Simulation summary

Crystal	Space group	System	experiment	Functional	Remark	Result
Cd2ZnS2Te	P3m1	+0.75% uniaxial strain along [1-100]	-	HSE12s	-	calculated smallest direct gap 0.558 eV
CGe	P3m1	-	-	GW (G₀W₀@r2SCAN)	-	calculated smallest direct gap 4.192 eV
LaLu2O6Y	P4/mmm	-	-	HSE	-	calculated smallest direct gap 2.975 eV
Zn3V2O8	R-3m	+1% biaxial strain in the (0001) plane	unstrained Zn3V2O8 (Cmce): band gap = 2.96 eV (powder, UV-vis absorption edge with integrating sphere)	RS-DDH	-	calculated smallest direct gap 5.315 eV
HfSe8Sn3	P-3m1	lattice fixed to that of VSn3Se8	-	r2SCAN+D3(BJ)	-	calculated smallest direct gap 0.297 eV
Cs2Hg2Br2I3Cl	Pm	+1.6% uniaxial strain along [001], other dimensions held	-	evGW0@r2SCAN	doubtful: the cell may not be fully relaxed	calculated smallest direct gap 4.272 eV
NaAg3HfTe4	P-43m	-	-	sX-LDA	-	calculated smallest direct gap 2.645 eV
CdSe4SnZn	I-4	-	-	HSE	-	calculated smallest direct gap 1.847 eV; harmonic mean of the directional hole effective masses 0.348 mₑ
ScBi3Sb2Te9	P3m1	-0.5% uniaxial strain along [11-20]	-	HSE06+D3	-	calculated smallest direct gap 0.660 eV; E_strain 0.152 meV/atom; longitudinal stress in uniaxial tension (+) or compression (−) -0.278 GPa
ZnGaAsS	R3m	+1.6% biaxial strain in the (0001) plane	-	r²SCAN	-	calculated smallest direct gap 1.439 eV
C4H11NO2Te	Pmn21	at 3 gigapascals	-	M11	-	calculated smallest direct gap 8.836 eV
CdO3Sn2	Pmn21	-	-	HSE06+D3(BJ)	-	calculated smallest direct gap 1.568 eV
Ca2MgO3	Immm	-	-	M08-SO	-	calculated smallest direct gap 8.276 eV
As3PSe2Te4	Cm	-	-	optB88-vdW	-	calculated smallest direct gap 0.302 eV
In2Al4As5Sb	P3m1	+0.5% biaxial strain in the (0001) plane	-	TASK	-	calculated smallest direct gap 1.695 eV
triclinic Ag2Mo2O7	-	under biaxial strain of +2% in the (100) plane	unstrained Ag2Mo2O7 (P-1): smallest direct gap = 2.71 eV (diffuse reflectance)	GW (G₀W₀@r2SCAN)	-	calculated smallest direct gap 3.717 eV
Cl4P3SbZn4	Cm	-	-	PBEsol0	-	calculated smallest direct gap 2.035 eV
MgPb3TeSe3	Pm	-	-	mBEEF	-	calculated smallest direct gap 0.622 eV
CCuNO	P21/m	under biaxial strain of +0.75% in the (001) plane	-	r2SCAN+D3(BJ)	-	calculated smallest direct gap 3.256 eV
O9Pb2SnTi3	Cmmm	-	-	evGW@r2SCAN	-	calculated smallest direct gap 2.834 eV; median optical excitation energy 6.859 eV
MgAt2	I-42d	-	-	HSE	-	calculated smallest direct gap 3.547 eV; harmonic mean of the directional hole effective masses 0.822 mₑ; G_VRH 3.02 GPa; VRH-averaged elastic modulus E 7.44 GPa; C11 7.82 GPa; C12 0.70 GPa
CaK2Se2	P-3m1	-	-	PBEsol+D3(BJ)	-	calculated smallest direct gap 2.158 eV
Mg4SSe2Te	C222	-0.8% uniaxial strain parallel to [001]	-	HSE12s	-	calculated smallest direct gap 3.272 eV
rock-salt PbS	-	-	smallest direct gap = 0.41 eV (rocksalt, 300 K)	WC	-	calculated smallest direct gap 0.209 eV
C6H8N2	P21/c	at 4.5 gigapascals	-	TASK	-	calculated smallest direct gap 2.955 eV
Ag2AlGaSe4	I-4	under biaxial strain of -0.8% in the (001) plane	-	r²SCAN	-	calculated smallest direct gap 1.284 eV
Cd3STe2	Imm2	-3% biaxial strain in the (001) plane	-	WC	-	calculated smallest direct gap 0.499 eV
pyrite-type O2Sn	-	sheared by +3.38% between the [110] and [001] axes	unstrained O2Sn (tetragonal, P42/mnm): band gap = 3.6 eV	GW (G₀W₀@r2SCAN)	-	calculated smallest direct gap 2.643 eV
La4Mg4N4O3S	Cm	under biaxial strain of +3% in the (001) plane	-	HSE	-	calculated smallest direct gap 2.022 eV; E_strain 9.351 meV/atom; half-trace of the in-plane stress tensor (compression negative) 2.894 GPa
BaO12Sn4SrTi2	I4mm	under biaxial strain of -1% in the (001) plane	-	GW (G₀W₀@HSE06)	-	calculated smallest direct gap 3.700 eV
Bi3InSTe5	Cm	-	-	HSE	-	calculated smallest direct gap 1.460 eV; harmonic mean of the directional hole effective masses 0.686 mₑ
As2Ga2In3Sb3	Cm	-	-	HSE	-	calculated smallest direct gap 0.181 eV